{"formula": "AlCTa₂ MAX phase", "sg": "P6₃/mmc", "xc": "WC", "density of states within about 0.4 eV of the Fermi level [states/eV per atom]": 0.324}
{"formula": "Ag₄BaLa₃", "sg": "P4/mmm", "xc": "HSE06", "density of states within about 0.4 eV of the Fermi level [states/eV per atom]": 0.743}
{"formula": "Ca2Pt3ZnSi4", "sg": "P-4m2", "case": "neutral Si vacancy (site 3 of 3), 40-atom cell", "xc": "r²SCAN", "density of states within about 0.4 eV of the Fermi level [states/eV per atom]": 0.356}
{"formula": "Ca₂Cu₃Ga₄In", "sg": "P4̄m2", "case": "Ga_Ca (q = 0) center, 30 atoms/cell", "xc": "r²SCAN", "density of states within about 0.4 eV of the Fermi level [states/eV per atom]": 0.396}
{"formula": "CInNbV", "sg": "P3̄m1", "case": "Ta_Nb center, 1 out of 8", "xc": "r²SCAN+rVV10", "density of states within about 0.4 eV of the Fermi level [states/eV per atom]": 0.548}
{"formula": "V3Ni", "sg": "Pm-3n", "case": "Pb substituting for Ni, 1 in 8", "xc": "mBEEF", "density of states within about 0.4 eV of the Fermi level [states/eV per atom]": 1.277}
{"formula": "Ge2SnSi2C3", "sg": "P1", "xc": "PBEsol", "density of states within about 0.4 eV of the Fermi level [states/eV per atom]": 0.174, "energy of mixing from Ge2Si3C3 and Ge2Sn3C3 in the Pm structure [meV/atom]": 34.33}
{"formula": "Mo₂S₈TiW", "sg": "P3m1", "case": "Cr_Mo center (site 1 of 2), 1 out of 6", "xc": "GFN1-xTB (tight binding)", "remark": "doubtful: it relaxed to a cell whose proportions differ from the given one's by over 8%", "density of states within about 0.4 eV of the Fermi level [states/eV per atom]": 0.287}
{"formula": "AuCu₂Zn", "sg": "I4/mmm", "xc": "r²SCAN", "density of states within about 0.4 eV of the Fermi level [states/eV per atom]": 0.282}
{"formula": "Cu2Sb-type manganese aluminum germanide", "experiment": "ordered moment 1.4 μB (powder, for Mn, neutron diffraction)", "xc": "r²SCAN", "density of states within about 0.4 eV of the Fermi level [states/eV per atom]": 0.344, "spin polarisation near the Fermi level [%]": 32.51, "largest spin moment on one atom [μB]": 2.604}
{"formula": "CHf₂N₂Nb", "sg": "I4mm", "case": "Ta_Hf center (next to 4 C and 2 N), 1 out of 10", "xc": "HISS", "density of states within about 0.4 eV of the Fermi level [states/eV per atom]": 0.242}
{"formula": "Al4HfZr2C6", "sg": "R-3m", "case": "neutral C vacancy (next to 3 Al and 3 Zr), 52-atom cell", "xc": "r²SCAN+SOC", "density of states within about 0.4 eV of the Fermi level [states/eV per atom]": 0.148}
{"formula": "L10 NiPt", "sg": "P4/mmm", "case": "Cr substituting for Ni, 1 in 16", "xc": "PBEsol", "density of states within about 0.4 eV of the Fermi level [states/eV per atom]": 1.510, "spin polarisation near the Fermi level [%]": -22.71, "net spin moment of the cell [μB]": 14.18, "largest spin moment on one atom [μB]": 1.521}
{"formula": "IrSrZn₂", "sg": "P6₃/mmc", "case": "Li_Zn center, 1 out of 16", "xc": "r²SCAN+SOC", "density of states within about 0.4 eV of the Fermi level [states/eV per atom]": 0.519}
{"formula": "CoGe₂Ni₃Si₂", "sg": "Amm2", "case": "Ir_Co center, 1 out of 4", "xc": "HSE06", "density of states within about 0.4 eV of the Fermi level [states/eV per atom]": 0.138}
{"formula": "germanium", "case": "Ru_Ge center, 1 out of 54", "xc": "PBEsol", "density of states within about 0.4 eV of the Fermi level [states/eV per atom]": 0.113}
{"formula": "CrMnPd₆", "sg": "P4/mmm", "xc": "r²SCAN", "density of states within about 0.4 eV of the Fermi level [states/eV per atom]": 1.076, "spin polarisation near the Fermi level [%]": 22.10, "largest spin moment on one atom [μB]": 4.311}
{"formula": "Ag₃Au₂La₄", "sg": "P3̄m1", "xc": "r²SCAN", "density of states within about 0.4 eV of the Fermi level [states/eV per atom]": 0.707}
{"formula": "NbCrP", "sg": "P31m", "case": "Cl substituting for P (next to 6 Cr and 3 Nb), 1 in 9", "xc": "r²SCAN", "density of states within about 0.4 eV of the Fermi level [states/eV per atom]": 0.669, "spin polarisation near the Fermi level [%]": -4.50, "largest spin moment on one atom [μB]": 1.926}
{"formula": "GeIrTi", "sg": "P6̄2c", "case": "Hf_Ti center, 1 out of 12", "xc": "r²SCAN+SOC", "density of states within about 0.4 eV of the Fermi level [states/eV per atom]": 0.365}
{"formula": "Fe₄NbTi", "sg": "F4̄3m", "case": "Fe_Nb (q = 0) center, 24 atoms/cell", "xc": "r²SCAN+rVV10", "remark": "doubtful", "density of states within about 0.4 eV of the Fermi level [states/eV per atom]": 0.778, "spin polarisation near the Fermi level [%]": -3.94, "net spin moment of the cell [μB]": 33.7, "largest spin moment on one atom [μB]": 3.196}
{"formula": "NbPd2", "sg": "Immm", "xc": "EV93", "density of states within about 0.4 eV of the Fermi level [states/eV per atom]": 0.625}
{"formula": "Ca2MgPd4Sb3", "sg": "P-4m2", "case": "Sr substituting for Ca, 1 in 8", "xc": "optB88-vdW", "density of states within about 0.4 eV of the Fermi level [states/eV per atom]": 0.476}
{"formula": "MgNiSc₂", "sg": "P4/mmm", "case": "Hᵢ (q = 0) center, 32 atoms/cell", "xc": "r²SCAN", "density of states within about 0.4 eV of the Fermi level [states/eV per atom]": 0.672}
{"formula": "CoV₃", "sg": "Pm3̄n", "case": "Zn_V center, 1 out of 24", "xc": "r²SCAN+SOC", "density of states within about 0.4 eV of the Fermi level [states/eV per atom]": 0.873}
{"formula": "La2NiAg", "sg": "P21/m", "xc": "HSE06", "density of states within about 0.4 eV of the Fermi level [states/eV per atom]": 0.698}
{"formula": "CaInLa₂O", "sg": "P4/mmm", "case": "Ca_La (q = 0) center, 30 atoms/cell", "xc": "r²SCAN+D3(BJ)", "density of states within about 0.4 eV of the Fermi level [states/eV per atom]": 0.498}
{"formula": "MoSiTa", "sg": "P6̄2m", "xc": "optB88-vdW", "density of states within about 0.4 eV of the Fermi level [states/eV per atom]": 0.388}
{"formula": "C₃GeSi₃Sn", "sg": "P1", "case": "As_C center (site 6 of 6), 1 out of 12", "xc": "r²SCAN", "density of states within about 0.4 eV of the Fermi level [states/eV per atom]": 0.132}
{"formula": "Al₂Cu₅Ni", "sg": "P4/mmm", "case": "v_Al (q = 0) center (next to 8 Cu and 4 Ni), 32 atoms/cell", "xc": "HSE03", "density of states within about 0.4 eV of the Fermi level [states/eV per atom]": 0.290}
{"formula": "Ca₂Ni₃P₄", "sg": "P4̄m2", "case": "v_Ca (q = 0) center, 36 atoms/cell", "xc": "r²SCAN", "density of states within about 0.4 eV of the Fermi level [states/eV per atom]": 0.533}
{"formula": "Au₆La₅Sr", "sg": "C2/m", "xc": "r²SCAN", "density of states within about 0.4 eV of the Fermi level [states/eV per atom]": 0.758}